DFT results

- WCoCuAl in P4mm: WC electronic density of states near the Fermi level (within about 0.2 eV) 0.586 states/eV per atom, mean carrier speed at the Fermi energy 3.431 10⁵ m/s
- cubic In1 Rh1 Ru1 Sn1 in F-43m: rev-vdW-DF2 elastic constant C44 61.56 GPa, ν_VRH 0.364, v_L (polycrystal) 4.667 km/s, polycrystalline shear wave velocity 2.159 km/s, elastic Debye temperature θ_D 283.6 K
- hexagonal Al2 Ga1 Ge1 La2 in P-6m2: SevenNet-0 (machine-learned potential) E_form -0.7 eV per atom
- tetragonal Ag1 Al1 Hg2 S4 in I-42m: PET-OMat-S+D3(BJ) (machine-learned potential) E_form -0.5 eV per atom
- cubic Ba1 F6 Fr2 Sr1 in Fm-3m: PET-MAD-S 1.6 (machine-learned potential) E_form -3.6 eV per atom
- cubic Al1 Ba2 O6 Ta1 in Fm-3m, pressurized to 10 GPa: DD-PBE0 theoretical electronic band gap 5.6 eV
- tetragonal As1 Bi1 Cs4 P2 Sr4 in I4mm: DFT (PBEsol) E_form -0.8 eV per atom
- BaSrPd2Ga2 in P-3m1: DFT-LDA (remark: doubtful: it relaxed to a cell whose proportions differ from the given one's by over 8%) E_form -0.7 eV per atom
- orthorhombic Ag1 Cu1 Se6 Sr2 Y2 in Amm2: r2SCAN+SOC theoretical lowest direct bandgap 1.679 eV
- tetragonal F2 Fe2 O1 Pb2 S2 in I4/mmm: HSE06 hybrid DFT magnetization M 0.9 μ_B/atom
- orthorhombic Bi2 Mg1 Zn1 Zr2 in Imma: r2SCAN meta-GGA E_form -0.4 eV per atom
- HfNbSi2As2 in P4mm: rev-vdW-DF2 electronic density of states near the Fermi level (within about 0.2 eV) 0.266 states/eV per atom
- orthorhombic Si2 Zr1 in Cmcm, pressurized to 9 GPa: r2SCAN meta-GGA lowest zone-center optical phonon frequency (negative if imaginary) 174.3 cm-1
- rhombohedral Cu1 Ge1 P1 Se1 in R3m: r2SCAN meta-GGA lattice constant a 3.847 Å, lattice parameter c 19.05 Å, calculated density 5.022 g/cm³, mean NN distance 2.279 Å
- orthorhombic Ca3 O4 Zn1 in Cmmm: MACE-MPA-0 (machine-learned potential) incompressibility 111 GPa
- rhombohedral Bi1 Cl6 Cs1 Cu2 in R-3, pressurized to 1 GPa: MVS theoretical lowest direct bandgap 2.769 eV
- t-HfO₂, under uniaxial strain of +2% in the [110] direction, other dimensions fixed: DD-r2SCANH+SOC theoretical electronic band gap 7.0 eV; vs lab value: unstrained HfO2 (P21/c): band gap = 5.9 eV
- MoSi2C3 in P3m1: DFT (PBEsol) (remark: without LO-TO splitting) highest phonon wavenumber at q = 0 (without LO–TO splitting) 790 cm-1
- cubic Ag1 Nb6 Pt1 in Pm-3: r2SCAN+rVV10 V/N 18 Å³/atom
- BaMgAg in P4/nmm: DFT (PBEsol) electronic density of states near the Fermi level (within about 0.2 eV) 0.816 states/eV per atom, Voigt–Reuss–Hill shear modulus 7.06 GPa, Young's modulus (Voigt–Reuss–Hill average) 19.34 GPa, elastic constant C11 35.06 GPa, elastic constant C12 19.95 GPa, elastic constant C13 22.78 GPa
- In3AlSb3As in Pmm2: PET-OMat-S (machine-learned potential) (remark: without LO-TO splitting) highest phonon wavenumber at q = 0 (without LO–TO splitting) 299 cm-1
- trigonal Hg2 S3 Se3 Zn4 in P3m1, under uniaxial strain of +2% in the [0001] direction, other dimensions fixed: PET-OMAD-S (machine-learned potential) lowest zone-center optical phonon frequency (negative if imaginary) 22.86 cm-1
- cubic ZnO₂: r2SCAN50 theoretical lowest direct bandgap 8.701 eV
- V8Au in I4/mmm, -1% biaxial strain in the (001) plane: PET-OMat-S (machine-learned potential) (remark: without LO-TO splitting) highest phonon wavenumber at q = 0 (without LO–TO splitting) 324 cm-1